Calculated properties

* Y₄SeO₂ [R3̄m, no. 166], (112̄0) in-plane biaxial strain of +1%: r²SCAN volume per atom 19.9 Å³ per atom
* Fe2Al3 [I4/mmm]: r²SCAN+rVV10 volume per atom 12.0 Å³ per atom
* IrAg2CuAl4 [P3m1]: PET-OMat-S (machine-learned potential) lowest zone-centre optic mode frequency (negative when imaginary) 34.38 1/cm
* NiHfSr₂O₆ [P4/mmm, no. 123], (110) in-plane biaxial strain of -2.25%: MS0 highest spin moment of any atom 0.668 μB
* Sr₂GeS₃ [C2/c, no. 15]: HSE03 calculated minimum direct band gap 3.043 eV, median photon energy hν for optical transitions 5.428 eV
* Cr₄CN [I4̄m2, no. 119]: r²SCAN density of electronic states g(E) within roughly 0.2 eV on either side of the Fermi level 0.875 states/eV per atom
* PbGeTe₆ [P4/mmm, no. 123], (110) in-plane biaxial strain of +0.8%: r²SCAN volume per atom 31.9 Å³ per atom
* SrAsH [R3m, no. 160], (0001) in-plane biaxial strain of -0.75%: PBEsol volume per atom 21.2 Å³ per atom
* Zn₈Mg [I4/mmm, no. 139]: PBEsol volume per atom 14.8 Å³ per atom
* GaNb₂ [I4/mmm, no. 139]: MS0 volume per atom 16.9 Å³ per atom
* C₃H₃BrO₂ [Cmc2₁, no. 36], at a pressure of 3 GPa: MACE-MPA-0+D3(BJ) (machine-learned potential) volume per atom 11.6 Å³ per atom [observed: C3H3BrO2 (Cmc21) at ambient pressure: volume = 12.60 Å³/atom (291 K, diffraction)]
* CdGaInO₄ [R3m, no. 160], using the InGaZnO₄ cell parameters: PBEsol mean NN distance 1.968 angstrom, mean Cd-site bond distance (CN = 4) 2.090 angstrom
* Sn₃Ta₂Se₁₀ [P3̄m1, no. 164]: r²SCAN+D3(BJ) volume per atom 24.6 Å³ per atom
* Ni₈MoV [P4/m, no. 83]: r²SCAN+rVV10 formation energy from the elements -0.09 eV per atom
* CsCuBr2 [P4/nmm]: PBEsol formation energy from the elements -1.12 eV per atom
* In3GaBSb5 [R3m], -3% uniaxial strain along [0001]: MVS calculated band gap Eg 0.00 eV
* manganese aluminum [Pm3̄m, no. 221], +1.5% axial strain along [111] at fixed cross-section: r²SCAN net magnetic moment μ 1.60 Bohr magnetons per atom
* ZnAs2Te [R3m], -0.5% biaxial strain in the (0001) plane: HSE06+D3 calculated band gap Eg 0.81 eV
* ZnPtF6 [R-3]: PBEsol density ρ 6.304 g/cm3, mean NN distance 1.952 angstrom, cell parameter a 4.989 angstrom, c-axis lattice parameter 13.72 angstrom, mean Zn-site bond distance (CN = 6) 2.021 angstrom [observed: density = 6.31 g/cm³ (LiSbF6 type, powder), a = 4.98, c = 13.82 Å (diffraction)]
* CoVHfSi₂ [I4̄m2, no. 119]: PBEsol+DMFT largest persistent d-electron local moment in the paramagnet 1.604 μB, maximum equal-time d-shell moment 2.431 μB, quasiparticle mass renormalization 2.031
* Ni₃CoHf₄Si₄ [Pmm2, no. 25], using the V₄CoNi₃Si₄ cell parameters: r²SCAN density of electronic states g(E) within roughly 0.4 eV on either side of the Fermi level 0.413 states/eV per atom
* RuCl₂F₆ [R3̄, no. 148]: r²SCAN+D3(BJ) (remark: doubtful) formation energy from the elements -1.43 eV per atom
* Ti2TaAl3 [Cmmm]: PBEsol density of electronic states g(E) within roughly 0.2 eV on either side of the Fermi level 0.660 states/eV per atom
* Ba3IrO6 [C2/m]: PBEsol0 highest spin moment of any atom 1.709 μB